Simulation summary

InP, +1.5% (111) biaxial strain, out-of-plane dimension fixed by HSE06@PBE => calculated band gap 1.1 eV [experiment: unstrained InP (F-43m): band gap = 1.35 eV (300 K)]
cubic K2SiF6 in Fm-3m by HSE06@PBE => calculated band gap 9.9 eV [experiment: optical gap = 9.6 eV (powder, 7.3 K, exciton peak in synchrotron VUV luminescence excitation spectrum)]
c-BN, -2.4% [110] uniaxial strain by GW (G0W0@PBE) => calculated band gap 5.8 eV [experiment: unstrained BN (zinc blende, F-43m): band gap = 6.2 eV (soft x-ray emission spectroscopy)]
Li3Au in Fm-3m, no. 225, uniaxially strained by +3% along [001], zero transverse strain by GGA-PBE => calculated band gap 0.0 eV
GaP, under biaxial strain of -3% in the (111) plane by HSE06 hybrid DFT => calculated band gap 1.9 eV [experiment: unstrained GaP (cubic, F-43m): band gap = 2.26 eV (300 K)]
KI in Fm-3m, at 1 GPa by HSE06@PBE => calculated band gap 5.1 eV [experiment: KI (NaCl structure, Fm-3m) at ambient pressure: band gap = 6.07 eV]
Sc2GaN3 in Immm, on the lattice of Sc2InN3 by DFT-LDA => calculated band gap 0.7 eV
rock-salt BaSe in Fm-3m, no. 225, at p = 2 GPa by GW (G0W0@PBEsol) => calculated band gap 3.0 eV [experiment: BaSe (Fm-3m) at ambient pressure: band gap = 3.58 eV]
SrGaGeH in P3m1, no. 156 by WC => calculated band gap 0.4 eV
rutile-type SiO2 by B3LYP => calculated band gap 7.8 eV [experiment: optical gap = 8.75 eV (single crystal, 290 K, optical absorption threshold)]
AlBN2 in P3m1, no. 156, -1.5% [1-100] uniaxial strain by GGA-PBE => calculated band gap 4.1 eV
CsCl-type RbCl by r2SCAN meta-GGA => calculated band gap 5.8 eV [experiment: RbCl (Fm-3m): band gap = 8.29 eV]
PtCu in Pmmn, no. 59 by GGA-PBEsol => calculated band gap 0.0 eV
antifluorite Rb2Te, -3% [001] uniaxial strain by GW (G0W0@LDA) => calculated band gap 3.2 eV [experiment: unstrained Rb2Te (phase not stated): band gap = 3.3 eV]
Ga2AlN3 in P3m1, -1% biaxial strain in the (0001) plane by PBEsol+D3(BJ) => calculated band gap 2.5 eV [experiment: Ga2AlN3 (alloy, P63mc): band gap = 4.09 eV (film, photoluminescence peak)]
L12 ScGa3 by rSCAN => calculated band gap 0.0 eV [experiment: band gap = 0 eV (a metal, no gap)]
rhombohedral GeTe, at p = 0.5 GPa by r2SCAN meta-GGA => calculated band gap 0.6 eV [experiment: GeTe (R3m) at ambient pressure: optical gap = 0.8 eV (crystalline, approximate absorption edge, probably Burstein-shifted above the true gap)]
antifluorite Na2Se, +3% (001) biaxial strain, out-of-plane dimension fixed by HSE06@PBE => calculated band gap 2.7 eV
rock-salt CaS in Fm-3m, +1.2% uniaxial strain along [001] by GGA-PBE => calculated band gap 2.4 eV [experiment: unstrained CaS (Fm-3m): band gap = 4.41 eV]
ZnGa2O4 in Fd-3m, no. 227, in the unit cell of ZnAl2O4 by LAK => calculated band gap 4.2 eV
GaSc3N4 in R-3m, no. 166 by DFT-LDA => calculated band gap 0.4 eV
InAlPAs in Pmm2, no. 25, under biaxial strain of -1% in the (001) plane by RPBE => calculated band gap 0.9 eV
layered hexagonal MgMoN2, at p = 12 GPa by r2SCAN meta-GGA => calculated band gap 0.9 eV
CuAu-ordered GaAlN2, under biaxial strain of +0.8% in the (001) plane by GW (G0W0@PBE) => calculated band gap 4.3 eV